Q: What does r2SCAN give for NbMoN2 (space group P3m1) (under an applied pressure of 10 GPa) (remark: doubtful: two programs disagree under PBEsol)?
A: The unit cell dimension c is 18.01 Å.

Task: estimate the LAK result for dimolybdenum nitride (space group R-3m) (remark: doubtful: it includes the strain energy of another functional's geometry).
Answer: enthalpy of formation -0.2 eV/atom
Measurements on Mo2N (phase not stated) find a formation enthalpy of -19.5 kcal/mol, or -0.282 eV/atom (298.15 K, combustion calorimetry).

Q: What does PBE+U give for Fe3InNa4O8 (space group C2/m)?
A: The maximum atom-resolved spin moment is 4.290 μ_B.

Q: What does PBE give for RuHfSn2O6 (space group C2/m)?
A: The density of states within about 0.2 eV of the Fermi energy is 0.349 states/eV per atom, the spin polarization near the Fermi level is -83.88 % and the maximum atom-resolved spin moment is 0.987 μ_B.

Q: What does r2SCAN give for Cr2VZr4N7 (space group C2/m)?
A: The total magnetic moment per atom is 0.6 μB/atom.

Task: estimate the PBEsol result for Cd2Mg2SeTe3 (space group Fmm2) (ε_biax = +1.6% in the (001) plane).
Answer: strain energy 1.775 meV atom⁻¹ and average in-plane stress (σ_xx + σ_yy)/2 (tensile > 0) 0.577 GPa

Q: What does PBEsol give for SSi3O8 (space group C2)?
A: The average electron effective mass is 1.47 m0.

Task: estimate the PBEsol result for dilithium cuprate (space group C2/c) (uniaxial ε_[100] = -1.5%, ε_⊥ = 0).
Answer: density of states within about 0.2 eV of the Fermi energy 0.675 states/eV per atom, strain energy 0.952 meV atom⁻¹ and uniaxial stress σ (positive in tension) -2.136 GPa

Q: What does LDA give for ReMo2NbS8 (space group P3m1)?
A: The density of states within about 0.4 eV of the Fermi energy is 0.410 states/eV per atom, the maximum atom-resolved spin moment is 0.061 μ_B and the spin polarization near the Fermi level is 2.55 %.

Task: estimate the PBE result for Ga4AlSb5 (space group Imm2).
Answer: volume per atom 30 Å³/atom

Q: What does MACE-MPA-0 (machine-learned potential) give for Al5InN5Sb (space group P3m1) (ε_biax = -1% in the (0001) plane)?
A: The volume per atom is 14 Å³/atom.

Task: estimate the PBE result for PbSi2N4 (space group Cc).
Answer: theoretical energy band gap 0.8 eV

Task: estimate the revPBE result for MoW (space group Imma) (initial symmetry C2/m).
Answer: density of states within about 0.2 eV of the Fermi energy 0.527 states/eV per atom

Task: estimate the MACE-MPA-0 (machine-learned potential) result for ZnMg5Se6 (space group P4/mmm).
Answer: K_0 62 GPa

Q: What does CHGNet 0.3.0 (machine-learned potential) give for LiMg (space group P-6m2) (-1.5% biaxial strain in the (10-10) plane)?
A: The strain energy is 1.219 meV atom⁻¹ and the average in-plane stress (σ_xx + σ_yy)/2 (tensile > 0) is -0.661 GPa.

Task: estimate the MACE-MPA-0 (machine-learned potential) result for chalcopyrite magnesium silicon arsenide.
Answer: volume per atom 24 Å³/atom

Q: What does PBE give for CuSe (space group F-43m)?
A: The density of states within about 0.2 eV of the Fermi energy is 0.785 states/eV per atom and the mean Fermi speed is 5.406 10⁵ m/s.

Q: What does r²SCAN+rVV10 give for Ga3InTe2Se2 (space group P3m1) (ε_biax = +2% in the (0001) plane)?
A: The theoretical min. direct gap is 0.320 eV.

Task: estimate the RPBE result for NiAg2O2 (space group R-3m).
Answer: density of states within about 0.2 eV of the Fermi energy 0.494 states/eV per atom, spin polarization near the Fermi level 71.62 % and maximum atom-resolved spin moment 0.601 μ_B

Task: estimate the PET-OMat-S (machine-learned potential) result for PtCo4Mn5 (space group P4/mmm).
Answer: enthalpy of formation -0.1 eV/atom

Q: What does PBEsol give for tetragonal barium dioxide (space group I4/mmm) (uniaxial [110] strain of +1.5%)?
A: The lattice constant a is 3.826 Å, the unit cell dimension c is 6.803 Å, the calculated density is 5.647 g/cm3, the nearest-neighbor distance averaged over all atoms is 1.875 Å, the shortest Ba–neighbor distance in the first coordination shell is 2.660 Å and the d_max from Ba to its first coordination shell is 2.829 Å.
In experiments on unstrained BaO2 (C11, tetragonal, I4/mmm), a = 3.816, c = 6.851 Å. In experiments on unstrained BaO2 (tetragonal, I4/mmm), the density is 5.43 g/cm³.

Task: estimate the optB88-vdW result for ReMo2ZrS8 (space group P3m1) (+2.4% biaxial (0001) strain at constant perpendicular cell length) (remark: doubtful).
Answer: density of states within about 0.4 eV of the Fermi energy 0.274 states/eV per atom

Q: What does HSE06@PBE give for InGaAlN3 (space group Cmc21) (+1% biaxial strain in the (010) plane)?
A: The theoretical energy band gap is 2.5 eV.

Task: estimate the PBEsol result for L21 SnFeRu2.
Answer: calculated density 10.77 g/cm3, nearest-neighbor distance averaged over all atoms 2.662 Å, lattice constant a 6.148 Å and mean bond length between the Sn site and its 8 nearest neighbours 2.662 Å
In experiments on it, a = 6.186 Å (15 K, neutron powder diffraction).